First-principles data

Compound; Symmetry; Case; Method; Remark; Calculated band gap [eV]; experimental value
Rb2In2(Te4O10)(TeO3)2; P-1, no. 2; r2SCAN-optimized structure; HLE17; -; 3.58; -
CsYZnSe3; Cmcm, no. 63; geometry: r2SCAN-rVV10; CAM-B3LYP; -; 5.79; band gap 2.29 eV (orthorhombic, single crystal, (001) face)
tetragonal scheelite BiVO4; -; r2SCAN-optimized structure; HSE06; -; 3.29; -
chalcopyrite CuAlTe2; -; -; PBEsol; -; 1.14; band gap 2.06 eV
geikielite (MgTiO3); -; -; revPBE; -; 3.57; band gap 3.7 eV (geikielite)
AlI3; P21/c, no. 14; -; PBEsol; -; 3.04; -
Ba2YInSe5; Cmc21, no. 36; geometry: r2SCAN-rVV10; G0W0 from r²SCAN, plus r²SCAN's shift by spin-orbit coupling; -; 2.42; band gap 2.31 eV (powder, diffuse reflectance)
Mn3Al2Si3O12; Ia-3d, no. 230; -; B3LYP; -; 5.53; -
NaCaB5O6(OH)6·5H2O; P-1; -; B3LYP; -; 7.04; -
Cs2KMnF6; Fm-3m, no. 225; -; HSE06; -; 3.68; -
half-Heusler ZrCoSb; -; -; B3LYP; -; 1.97; -
CsCu2I3; Cmcm, no. 63; geometry: r2SCAN-rVV10; r²SCAN0; -; 4.25; -
orthorhombic ZnSb; Pbca; on the r2SCAN structure; G0W0 from r²SCAN; -; 0.57; band gap 0.5 eV
Cs2AgBiBr6 double perovskite; -; -; optB86b-vdW; -; 1.20; band gap 1.95 eV (double perovskite)
SbSBr; Pnma, no. 62; -; optB86b-vdW; -; 1.65; band gap 2.2 eV
RbSn2Br5; I4/mcm, no. 140; -; optB86b-vdW; -; 2.29; optical gap 3.08 eV (powder, 295 K, diffuse reflectance)
LiMgVO4; Cmcm; -; r²SCAN+D4; -; 3.79; band gap 3.43 eV (powder, UV-Vis diffuse reflectance)
chalcopyrite CuInS2; -; r2SCAN-optimized structure; DD-r²SCANH with spin-orbit coupling; -; 1.05; band gap 1.55 eV (chalcopyrite, single crystal, optical absorption)
Cs3Bi2Br9; P-3m1, no. 164; geometry: r2SCAN-rVV10; r²SCANh; -; 3.26; optical gap 2.58 eV (layered vacancy-ordered triple perovskite, powder, 300 K, diffuse reflectance)
Cs2SnP2Se6; P21/c, no. 14; geometry: r2SCAN-rVV10; r²SCAN0; -; 3.60; band gap 2.06 eV (monoclinic)
AgAlTe2; I-42d, no. 122; geometry: r2SCAN-rVV10; G0W0 from HSE06; -; 2.49; band gap 2.27 eV (300 K, room-temperature measurement quoted from Tell et al.)
Ba3Er2P4S16; Pbcn, no. 60; r2SCAN-optimized structure; HSE06; 4f levels left out; 3.41; -
rock salt MnO; Fm-3m, no. 225; DFT+U geometry obtained with the r2SCAN functional; HSE06; -; 2.90; band gap 3.6 eV (manganosite)
Ba2YInTe5; Cmc21, no. 36; -; HSEsol; -; 1.38; band gap 1.36 eV (powder, diffuse reflectance)
Na2O2; P-62m, no. 189; -; B3LYP; -; 4.17; -
marcasite-type OsP2; -; r2SCAN-optimized structure; CAM-B3LYP; -; 3.86; optical gap 1.2 eV (ceramic, 298 K, approximate, sintered sample, diffuse reflectance)
Rb3Ta2AsS11; Cc, no. 9; geometry: r2SCAN-rVV10; G0W0 from PBE; -; 3.11; optical gap 2.21 eV (powder, electronic absorption spectroscopy)
inverse spinel NiFe2O4; Imma; on the r2SCAN+U structure; PBE0; -; 3.36; -
ZnO; -; r2SCAN-optimized structure; DD-RSH-CAM with spin-orbit coupling; -; 3.92; band gap 3.3 eV (hexagonal)
Rb2Cu2TiS4; P42/mcm, no. 132; -; HSEsol; -; 2.54; band gap 2.19 eV (optical absorption)
BaSn2S5; Pccn, no. 56; geometry: r2SCAN-rVV10; G0W0 from HSE06; -; 2.94; BaSn2S5 (orthorhombic): band gap 2.35 eV (single crystal, approximate value)
Tl3AsSe3; R3m, no. 160; geometry: r2SCAN-rVV10; B3LYP; it relaxed far from the starting structure; 1.54; band gap 1.3 eV